Computed values

## CoFe5 in Amm2
GGA-PBEsol results
remark: doubtful
volume: 9.9 Å³ per atom

## CuAlSSe in I2$_1$2$_1$2$_1$, (010) plane strained biaxially by +3%
GGA-PBEsol results
remark: doubtful: it relaxed to a cell whose proportions differ from the given one's by over 8%
volume: 20.1 Å³ per atom

## Hf3Zr3PtSb2 in P-62m, -1% biaxial strain in the (0001) plane
r²SCAN results
volume: 21.4 Å³ per atom

## Fe$_3$Co in P2/m
PET-OMat-S (machine-learned potential) results
volume: 11.5 Å³ per atom

## γ-nitrogen (N), under an applied pressure of 2 GPa
HSE06+D3 results
remark: doubtful: two programs disagree under rVV10
volume: 16.6 Å³ per atom

## ramsdellite-type TiO$_2$, +1.5% [010] uniaxial strain
r²SCAN results
volume: 11.4 Å³ per atom
experiment: unstrained TiO2 (Pnma): volume 11.43 Å³/atom (diffraction)

## ordered Cd$_{0.75}$Hg$_{0.25}$S in R3m, (11$\bar{2}$0) plane strained biaxially by +1%
GGA-PBEsol results
volume: 25.2 Å³ per atom

## NaO$_2$I in C2/c
GGA-PBEsol results
volume: 16.2 Å³ per atom

## Al$_2$TiO$_5$ in Pnnm, (010) plane strained biaxially by +3%
PET-MAD-S 1.6 (machine-learned potential) results
volume: 12.1 Å³ per atom

## MgScCuZn in P4$_2$/mmc
PET-MAD-S 1.6 (machine-learned potential) results
volume: 17.1 Å³ per atom

## AgTlS$_2$ in Amm2
GGA-PBEsol results
volume: 25.0 Å³ per atom

## SrCuSi in P63/mmc
PET-OMat-S (machine-learned potential) results
volume: 22.8 Å³ per atom

## MoPd$_4$ in I4/m
MACE-MPA-0 (machine-learned potential) results
volume: 15.3 Å³ per atom

## KLiPb2S3 in Cm
HSE12s+SOC results
volume: 31.5 Å³ per atom

## Ga6PAs5 in C2
GFN1-xTB (tight binding) results
volume: 23.7 Å³ per atom

## ordered YAs$_{0.5}$Sb$_{0.5}$ in P3m1, under an applied pressure of 1.5 GPa
GGA-PBEsol results
volume: 26.1 Å³ per atom

## MgTe in F-43m, at 3 GPa
r²SCAN results
volume: 31.5 Å³ per atom
experiment: MgTe (P63mc) at ambient pressure: volume 33.00 Å³/atom (diffraction)

## Ti$_2$Sn$_2$S$_5$Se$_3$ in P3m1, under an applied pressure of 2 GPa
HSE06+D3 results
volume: 21.1 Å³ per atom

## PuF$_3$ in P6$_3$/mmc
r²SCAN results
volume: 13.0 Å³ per atom

## MgCd$_2$Te$_3$ in C222, C222 site ordering, fraction of unlike pairs = 27%
r²SCAN results
volume: 31.0 Å³ per atom

## LaY$_2$O$_4$ in Cmcm, (001) plane strained biaxially by -1.5%
r²SCAN results
volume: 14.6 Å³ per atom

## SnGe$_5$ in Cm, under an applied pressure of 1.5 GPa
r²SCAN results
volume: 24.2 Å³ per atom

## EuBa₂Sb₂ in P3̄m1
r²SCAN results
volume: 42.2 Å³ per atom

## SnZn$_5$S$_3$TeSe$_2$ in Cm
PET-OMat-S (machine-learned potential) results
volume: 24.5 Å³ per atom